Calculated properties

Crystal & Space group & System & experiment & Functional & Remark & Calculated Eg^dir [eV] \\
\hline
massicot (lead(II) oxide) & - & isolated sheet, layer number N = 1 & bulk PbO (P4/nmm): smallest direct gap 2.84 eV (300 K, optical absorption) & HSE06@PBE & - & 3.917 \\
gamma-gallium selenide & - & - & band gap 2.01 eV (295 K, photoluminescence peak) & r2SCAN+D3(BJ) & - & 1.458 \\
(110)-oriented thortveitite-type cadmium pyrovanadate surface & - & 16.6 Å thick layer & - & r²SCAN & - & 3.043 \\
calcium beryllium arsenide CaBe₂As₂ & P3̄m1 & (112̄0)-oriented surface, 3.9 Å thick layer & - & HSE06@PBE & - & 2.893 \\
lithium calcium nitride LiCaN & Pnma & (010)-oriented surface, 3.6 Å thick layer & - & GGA-PBEsol & - & 0.444 \\
6H-cadmium iodide & P3m1 & isolated sheet, 2 layers thick & CdI2 (P63mc): smallest direct gap 3.8 eV (at an unstated temperature, by optical reflectivity, on a single crystal) & r2SCAN+D4 & - & 2.944 \\
low quartz (silica) & - & (0001)-oriented surface, 5.4 Å thick layer & bulk SiO2 (P42/mnm): optical gap 8.75 eV (single crystal, 290 K, optical absorption threshold) & HSE06@PBE & - & 5.556 \\
alpha-Al2O3 & R-3c & (0001) surface, 4.4 Å film & bulk Al2O3 (α, R-3c): band gap 8.8 eV (direct) & HSE06@PBE & - & 5.037 \\
(110)-oriented chalcopyrite copper indium diselenide surface & I4̄2d & 8.3 Å thick layer & bulk CuInSe2 (tetragonal, I-42d): band gap 1.01 eV (direct) & HSE06+D3(BJ) & doubtful: differences from other cells or methods may come from unequal k-meshes, smearings or other settings & 1.493 \\
(001)-oriented lithium fluoride surface & - & 16.0 Å thick layer & bulk LiF (Fm-3m): band gap 13.7 eV (single crystal, direct) & GGA-PBE & - & 7.199 \\
germanium nitride & - & (0001)-oriented film, approximately 8 Å thick, with P on the outermost N sites & - & RPBE & - & 0.971 \\
(010)-oriented BaCClNS surface & P2₁/m & 7.0 Å thick layer & - & HSE06@PBE & - & 5.088 \\